We ran DFT (r2SCAN) on In7GaP2As6 in Pmm2 and found that its lattice constant a is 4.242 Å, its lattice constant b is 8.488 Å, its lattice constant c is 12.02 Å, its density is 5.314 g/cm³ and its mean distance to the nearest neighbour is 2.558 Å.
When Cd2SnSe3S in Cm (+3.6% uniaxial strain along [001]) is calculated with hybrid DFT (HSE06), the lattice constant a is 8.661 Å, the lattice constant b is 8.435 Å, the lattice constant c is 7.239 Å, the density is 4.854 g/cm³, the mean distance to the nearest neighbour is 2.513 Å and the shortest distance from Cd to its first shell of neighbours is 2.570 Å.
When GaAlBAs3 in Cm, No. 8 is calculated with hybrid DFT (HSE06), the lattice constant a is 12.63 Å, the lattice constant b is 3.766 Å, the lattice constant c is 5.451 Å, the density is 4.716 g/cm³, the mean distance to the nearest neighbour is 2.213 Å and the β of the conventional cell is 115.5 °.
When HfZr6N7 in R-3m (at 6 GPa) is calculated with DFT (r2SCAN), the lattice constant a is 3.209 Å, the lattice constant c is 55.26 Å, the density is 8.329 g/cm³, the mean distance to the nearest neighbour is 2.264 Å, the shortest distance from Hf to its first shell of neighbours is 2.233 Å and the longest distance from Hf to its first shell of neighbours is 2.233 Å.
When pyrolusite (manganese dioxide) is calculated with DFT (PBEsol), the lattice constant a is 4.376 Å, the lattice constant c is 2.831 Å, the density is 5.325 g/cm³ and the mean distance to the nearest neighbour is 1.867 Å. In experiments on it, a = 4.4, c = 2.874 Å (pyrolusite) and the density is 5 g/cm³ (pyrolusite, specific gravity).
When ZrPd2NiSi4 in Pm, No. 6 (+0.75% biaxial strain in the (100) plane) is calculated with DFT (r2SCAN), the lattice constant a is 5.597 Å, the lattice constant b is 3.734 Å, the lattice constant c is 5.847 Å, the density is 6.593 g/cm³, the mean distance to the nearest neighbour is 2.403 Å and the shortest distance from Zr to its first shell of neighbours is 2.670 Å.
When α-YSF in P4/nmm is calculated with hybrid DFT (HSE06), the lattice constant a is 3.769 Å, the lattice constant c is 6.818 Å, the density is 4.800 g/cm³ and the mean distance to the nearest neighbour is 2.563 Å. As measured, it has a = 3.77, c = 6.8 Å (α (PbFCl type), X-ray powder diffraction) and a density of 4.79 g/cm³ (tetragonal PbFCl type, X-ray density).
When BaGe6 in Cmcm, No. 63 is calculated with DFT (r2SCAN), the lattice constant a is 4.092 Å, the lattice constant b is 12.78 Å, the lattice constant c is 12.85 Å, the density is 5.663 g/cm³ and the mean distance to the nearest neighbour is 2.614 Å. As measured, BaGe6 (Cmcm) has a = 4.769, b = 10.777, c = 12.385 Å (293 K, powder X-ray diffraction, on the paper's own axes).